crystal  symmetry  system  functional  remark  result  lab value
CH3F2NOS  P-1, no. 2  at 2 GPa  r2SCAN+D3(BJ)  -  lowest optical phonon frequency at Γ (imaginary shown as negative) 42.43 cm-1  -
Cr1 Pt5  Cmmm, no. 65  -  GGA-PBEsol  -  density of states N(E) averaged over approximately EF ± 0.2 eV 1.340 states/eV per atom; DOS spin polarization near EF 39.98 %; largest local magnetic moment (spin contribution) 2.435 μB  -
Ag3 Pd1  P63/mmc, no. 194  -  HSE  -  theoretical band gap 0.00 eV  -
S2 Se2 W1 Zr1  P3m1, no. 156  -  DFT-LDA  -  density of states N(E) averaged over approximately EF ± 0.2 eV 0.309 states/eV per atom  -
Au9 Mn1 Ta2  P4/mmm, no. 123  -  r²SCAN  doubtful  lowest optical phonon frequency at Γ (imaginary shown as negative) 10.27 cm-1  -
Cr2 Ga1 Na1 O8  C2/m, no. 12  +2.4% biaxial strain in the (100) plane  r2SCAN0  -  theoretical band gap 4.51 eV  -
C1 Ge7 Si6  R3m, no. 160  at 4 GPa  MACE-MPA-0 (machine-learned potential)  -  atomic volume 19.6 Å^3/atom  -
Au1 Cu1 Zn2  Pmmn, no. 59  -1.6% biaxial strain in the (001) plane  r²SCAN  -  atomic volume 14.0 Å^3/atom  unstrained Au1 Cu1 Zn2 (Fm-3m): volume 14.26 Å³/atom (diffraction)
InAl2B2BiSb4  Imm2  -  r²SCAN  -  theoretical band gap 0.00 eV  -
stannite Cu2HgSiTe4  I-42m  -  GW (G0W0 from r2SCAN)  -  theoretical direct gap Eg,dir 0.662 eV  -
Ba1 O6 Sr1 V1 Zr1  F-43m, no. 216  -  DFT-LDA  -  total magnetic moment per atom 0.09 μ_B/atom  -
Hf6GaN  R-3  -  rSCAN  -  density of states N(E) averaged over approximately EF ± 0.2 eV 0.689 states/eV per atom  -
Cr2 Pd3 Pt3  Fmmm, no. 69  -  PBEsol+DMFT  not the ground state  maximum long-time d-shell magnetic moment in the paramagnetic phase 3.852 μB; maximum instantaneous local moment of a d shell 4.027 μB  -
Bi1 F1 O1  P3m1, no. 156  -  r2SCAN+D3(BJ)  -  atomic volume 16.5 Å^3/atom  Bi1 F1 O1 (P4/nmm): volume 14.66 Å³/atom (diffraction)
Al2 Cd2 F2 Ge1 O8 Si1  C2, no. 5  -  r²SCAN  -  CBM effective mass 0.37 mₑ  -
Ag2 Se2 Si1 Te2 Zn1  C2, no. 5  -1% uniaxial strain along [100]  GGA-PBEsol  doubtful: the gap is so narrow that the bands may be inverted  mh* (harmonic average over directions) 0.412 mₑ  -
Se8 Ti3 Zr1  R-3m, no. 166  -  HSE06+D3(BJ)  -  density of states N(E) averaged over approximately EF ± 0.4 eV 0.108 states/eV per atom; shear modulus (VRH average) 22.34 GPa; polycrystalline Young's modulus (Hill) 57.40 GPa; second-order elastic constant C11 124.7 GPa; second-order elastic constant C12 26.36 GPa; second-order elastic constant C13 14.96 GPa  -
Sc4RhCu2Pb  R-3m  -  r²SCAN  -  heat of formation -0.52 eV per atom  -
Ge1 O8 Sn1 Sr4  Cmmm, no. 65  -  GGA-PBEsol  -  atomic volume 13.8 Å^3/atom  -
CaZn7O12  Im-3  -  r²SCAN  -  reflectivity at 589 nm 62.62 %; n(589 nm) 0.971; optical constant k at λ = 589 nm 2.551; n(193 nm) 1.584; optical constant k at λ = 193 nm 0.306  -
Ca1 Hg3 Mg2 O6  C2/m, no. 12  -  DD-RSH-CAM+SOC  -  theoretical direct gap Eg,dir 4.756 eV  -
CsRbNa2Cd2O4  C2  +2.4% biaxial strain in the (001) plane, other dimensions held  SCAN  -  theoretical direct gap Eg,dir 1.631 eV  -
Fe2 Mn1 Sn1  P4/mmm, no. 123  -  TASK  -  total magnetic moment per atom 1.14 μ_B/atom  Fe2 Mn1 Sn1 (P63/mmc): saturation moment per atom 1.468 μB (polycrystal, 10 K)
Al2 Au2 In1 P5  C2221, no. 20  -  GGA-PBEsol  -  density of states N(E) averaged over approximately EF ± 0.4 eV 0.394 states/eV per atom  -
Hf1 P1 Ti1  P-62m, no. 189  -1% uniaxial strain along [11-20]  r²SCAN  -  atomic volume 15.9 Å^3/atom  -
L10 FeNi  -  -2.4% uniaxial strain along [001]  PBEsol+DMFT  -  maximum long-time d-shell magnetic moment in the paramagnetic phase 2.085 μB; maximum instantaneous local moment of a d shell 2.500 μB  -
Al1 As1  I4/mmm, no. 139  -  r²SCAN  -  atomic volume 18.2 Å^3/atom  Al1 As1 (F-43m): volume 22.67 Å³/atom (diffraction)
Fe5 Ge1  P4/mmm, no. 123  -  LDA (VWN)  -  density of states N(E) averaged over approximately EF ± 0.2 eV 0.899 states/eV per atom; DOS spin polarization near EF -34.32 %; largest local magnetic moment (spin contribution) 2.507 μB  -
low-pressure Mg3BN3  -  -  PET-OMat-S (machine-learned potential)  -  heat of formation -0.92 eV per atom  -
Al1 Ga4 In1 P6  Pmm2, no. 25  +1% uniaxial strain along [001]  MGGAC  -  theoretical direct gap Eg,dir 2.255 eV  -
C17H15AsO4  P1, no. 1  -  r2SCAN+D3(BJ)  -  theoretical direct gap Eg,dir 3.217 eV  -
Ag1 Bi1 Se4 Si1  C2, no. 5  C2 order  PET-OMAD-S (machine-learned potential)  -  atomic volume 26.6 Å^3/atom  -